Calculated properties

rhombohedral Bi₂Se₃ (bismuth selenide) (R3̄m, No. 166) by HSE06+D3 -> calculated least direct gap 0.58 eV, calculated band gap with spin-orbit coupling 0.24 eV, density 7.98 g/cm³, energy above competing phases -63 meV/atom; vs measured: band gap 0.2 eV (trigonal layered, optical measurement), band gap 0.27 eV (tetradymite, 298 K), density 7500 kg/m³
tetragonal DyNbO₄ (dysprosium niobate) (I4₁/a, No. 88) by DFT-HSE06 (remark: 4f levels left out) -> calculated least direct gap 5.62 eV; vs measured: DyNbO4 (monoclinic fergusonite, C2/c): band gap 4.9 eV (powder, 300 K, diffuse reflectance)
rhombohedral Sc₃CrO₆ (R3̄, No. 148) by DFT-HSE06 -> calculated least direct gap 4.79 eV
orthorhombic RbAgO₂ (Cmcm, No. 63) by DFT-HSE06 -> calculated least direct gap 3.15 eV
monoclinic Ag₂SiS₃ (P2₁/c, No. 14) by r2SCANh -> calculated least direct gap 2.70 eV, calculated band gap with spin-orbit coupling 2.49 eV, density 4.37 g/cm³, energy above competing phases 1 meV/atom; vs measured: density 4.3988 g/cm³ (monoclinic, calculated from X-ray cell)
tetragonal BiIn₂S₄ (P4/nnc, No. 126) by DFT-HSE06 -> calculated least direct gap 2.90 eV, calculated band gap with spin-orbit coupling 2.11 eV
KTaO3 (Pm-3m) by DFT-HSE06 -> calculated least direct gap 4.23 eV, calculated band gap with spin-orbit coupling 3.44 eV; vs measured: smallest direct gap 4.15 eV (295 K, spectroscopic ellipsometry), band gap 3.6 eV (n-type)
tetragonal Cu₂BeGeSe₄ (I4̄, No. 82) by HSE06+D3 -> calculated least direct gap 1.72 eV, calculated band gap with spin-orbit coupling 1.55 eV, density 5.58 g/cm³, energy above competing phases -13 meV/atom
monoclinic Y₅ScN₆ (C2/m, No. 12) by DFT-HSE06 -> calculated least direct gap 1.56 eV
tetragonal ZnBeSe₂ (I4̄2d, No. 122) by DFT-HSE06 -> calculated least direct gap 3.60 eV, calculated band gap with spin-orbit coupling 3.46 eV, density 4.86 g/cm³, energy above competing phases 13 meV/atom
orthorhombic Sr₂ZnP₂ (Cmc2₁, No. 36), no spin by HSEsol -> calculated least direct gap 1.55 eV, density 4.09 g/cm³
skippenite (Bi2TeSe2) (R-3m) by DFT-HSE06 -> calculated least direct gap 1.05 eV; vs measured: Bi2TeSe2 (alloy, R-3m): band gap 0.25 eV (ARPES at 10-80 K)
chalcopyrite silver indium sulfide (I4̄2d, No. 122) by DFT-HSE06 -> calculated least direct gap 1.52 eV, density 4.80 g/cm³, energy above competing phases -63 meV/atom; vs measured: band gap 1.87 eV (300 K), density 4.97 g/cm³ (chalcopyrite)
jadeite (NaAlSi₂O₆) by DFT-HSE06 -> calculated least direct gap 7.52 eV
monoclinic SrGaTaO₅ (C2/c, No. 15) by DFT-HSE06 -> calculated least direct gap 5.31 eV
tetragonal Gd₂Mo₂O₇ (I4₁/a, No. 88) by r2SCAN+U -> calculated least direct gap 1.21 eV
monoclinic K₂Pb₂Te₃ (C2/c, No. 15) by DFT-HSE06 -> calculated least direct gap 1.17 eV
monoclinic Mg₂CdSe₃ (Cc, No. 9) by DFT-HSE06 -> calculated least direct gap 2.89 eV, calculated band gap with spin-orbit coupling 2.76 eV
chalcopyrite copper gallium telluride by r2SCANh -> calculated least direct gap 1.34 eV, calculated band gap with spin-orbit coupling 1.13 eV, density 5.92 g/cm³, energy above competing phases -60 meV/atom; vs measured: band gap 1.23 eV (chalcopyrite), band gap 1.24 eV (chalcopyrite), density 5.99 g/cm³ (chalcopyrite)
alpha-NbO2 (I41/a) by r2SCANh -> calculated least direct gap 1.48 eV, density 5.92 g/cm³, energy above competing phases -28 meV/atom; vs measured: density 5.9 g/cm³ (tetragonal, theoretical density)
hexagonal La₃AgSiSe₇ (P6₃, No. 173) by DFT-HSE06 -> calculated least direct gap 2.51 eV
orthorhombic AgSbS (Pnma, No. 62) by DFT-HSE06 -> calculated least direct gap 0.88 eV
orthorhombic Mg₂VO₃ (Immm, No. 71) by DFT-HSE06 -> calculated least direct gap 3.36 eV, density 4.30 g/cm³, energy above competing phases 0 meV/atom
kesterite CZTS by DFT-HSE06 -> calculated least direct gap 1.31 eV
orthorhombic BiInO₄ (Cmmm, No. 65) by DFT-HSE06 -> calculated least direct gap 0.94 eV, density 8.12 g/cm³, energy above competing phases 55 meV/atom
orthorhombic Zr₃O₃N₂ (Cmcm, No. 63) by DFT-HSE06 -> calculated least direct gap 4.22 eV, calculated band gap with spin-orbit coupling 4.09 eV
double perovskite Ca₂AlTaO₆ by DFT-HSE06 -> calculated least direct gap 5.96 eV
orthorhombic ordered Mg₀.₂₅Cd₀.₇₅S (Pmn2₁, No. 31) by DFT-HSE06 -> calculated least direct gap 2.79 eV
Ba2MgC6O6N6 (R-3) by DFT-HSE06 -> calculated least direct gap 5.69 eV
monoclinic Sn₂Te₅ (C2/m, No. 12) by DFT-HSE06 -> calculated least direct gap 0.93 eV, calculated band gap with spin-orbit coupling 0.65 eV
chalcopyrite CuInS2 (I-42d) by DFT-HSE06 -> calculated least direct gap 1.22 eV, calculated band gap with spin-orbit coupling 1.21 eV; vs measured: band gap 1.5 eV (chalcopyrite), band gap 1.53 eV (chalcopyrite, single crystal, 300 K, spectroscopic ellipsometry)
orthorhombic SrNdCuS₃ (Pnma, No. 62) by DFT-HSE06 (remark: 4f levels left out) -> calculated least direct gap 1.91 eV; vs measured: band gap 1.94 eV (powder, diffuse reflectance)